Calculated properties

[PBE] TiNbSi4 (space group Amm2), (010)-oriented surface, 5.3 Å film: density of states within about 0.2 eV of the Fermi level = 0.654 states/eV per atom
[SevenNet-l3i5 (machine-learned potential)] MoPt2 (space group Immm): volume = 15 Å³ per atom; vs measured: volume = 14.77 Å³/atom (diffraction)
[PBEsol] Sc2Pd3Al3 (space group P-4m2), neutral Al-on-Sc antisite (next to 4 Al and 8 Pd), 32-atom cell, from the pure elements: formation energy = 0.3 eV
[r2SCAN] CoPt2NiSi4 (space group Pm): density of states within about 0.4 eV of the Fermi level = 0.278 states/eV per atom
[MACE-MPA-0 (machine-learned potential)] ThCo2Si2 (space group I4/mmm): volume = 16 Å³ per atom
[RPBE] GeBi2Te4, neutral tellurium-on-bismuth antisite defect (Te_Bi) in a sheet, under +1% of biaxial strain in its plane, 28-atom cell (remark: doubtful: the moment doesn't fit the electron count, so bands are partly filled on this k-mesh): calculated widest gap near the Fermi level = 0.546 eV, calculated gap between filled and empty levels = 0.000 eV
[PBE+D3] fcc silver, (111)-oriented surface, 4.7 Å film: calculated band gap = 0.0 eV; vs measured: bulk Ag (Fm-3m): band gap = 0 eV (a metal, no gap)
[HSE06@PBE] orthorhombic tridymite (silica) (space group C2221), (110)-oriented surface, 8.8 Å film: calculated band gap = 4.5 eV; vs measured: bulk SiO2 (phase not stated): band gap = 9.0 eV (300 K)
[PBE] Sn3SiGe2C6 (space group Cm), (010)-oriented surface, 10.2 Å film: mean distance to the nearest neighbour = 1.975 Å, distance between the film's outermost nuclei = 9.042 Å, shortest distance between two atoms = 1.859 Å
[PBEsol] rutile NiF2 (space group P42/mnm), (001) surface, 7.7 Å film (remark: doubtful): work function = 5.2 eV
[GFN1-xTB (tight binding)] CSi3 (space group R-3m): density of states within about 0.4 eV of the Fermi level = 0.136 states/eV per atom
[PBEsol] HfWO4 (space group Pc): density of states within about 0.4 eV of the Fermi level = 0.363 states/eV per atom
[LDA] Cd3Zn3S4Se2 (space group P3m1): formation energy = -0.7 eV per atom
[r2SCAN+D4] LaBeSbO (space group P4/nmm), neutral Be interstitial, 32-atom cell: calculated widest gap near the Fermi level = 0.670 eV, calculated gap between filled and empty levels = 0.670 eV
[PBE+D3(BJ)] ZrSnS2Te2 (space group P3m1), neutral Sn-on-S antisite (next to 3 Zr), 24-atom cell: density of states within about 0.4 eV of the Fermi level = 0.459 states/eV per atom
[PBEsol] CdHg4S5 (space group Imm2), (100)-oriented surface, 6.2 Å film: electron affinity = 4.6 eV